Calculated properties

| Compound | Symmetry | System | Theory | Remark | Theoretical electronic band gap [eV] | experimental value |
|---|---|---|---|---|---|---|
| RbH2I | Pmmn | on the lattice of CsH2I | HSE06+D3 | - | 5.21 | - |
| Zn4As2IBr | I-4 | - | HSE06 hybrid DFT | - | 2.16 | - |
| TaNbAsBi | Pmm2 | - | r2SCAN meta-GGA | - | 0.00 | - |
| ordered Ga0.4Al0.6P0.2Sb0.8 | R3m | shear strain of +4.5% between the [0001] and [11-20] directions | M06 | - | 1.11 | - |
| ordered Zr0.5Ti0.5S2 | Imma | - | vdW-DF2 | doubtful: the gap is so narrow that the bands may be crossed or inverted | 0.08 | - |
| Heusler ZrPd2Al | - | (001) biaxial strain, ε = +1% | PBEsol+DMFT | - | 0.00 | unstrained ZrPd2Al (Heusler, Fm-3m): band gap 0 eV (a metal, no gap) |
| wurtzite beryllium sulphide | - | under 4.5 GPa | TPSS | - | 3.69 | BeS (F-43m) at ambient pressure: band gap 5.5 eV |
| Hf2PtPd | Cmmm | - | HSE06 hybrid DFT | - | 0.00 | - |
| LiSiNO | R3m | - | B1WC | - | 5.53 | - |
| V3Ni2 | I4/mmm | uniaxial strain ∥ [001]: +1% | DFT (PBEsol) | - | 0.00 | - |
| W2TiSe4Te2 | P3m1 | - | rVV10 | - | 0.00 | - |
| In2SeBr4 | I4/mmm | - | DFT-LDA | - | 0.37 | - |
| IrN2 | P21/c | +2.4% biaxial strain in the (010) plane | optB88-vdW | - | 0.29 | - |
| AgAl3P2Te2 | P-4m2 | - | HSE06 hybrid DFT | - | 1.28 | - |
| Ba2Zn2OSe2F2 | I4/mmm | - | HSE06 hybrid DFT | - | 2.82 | - |
| BeO | F-43m | +2% biaxial strain in the (110) plane, other dimensions held | DFT (PBEsol) | - | 6.58 | unstrained BeO (wurtzite, P63mc): band gap 10.6 eV |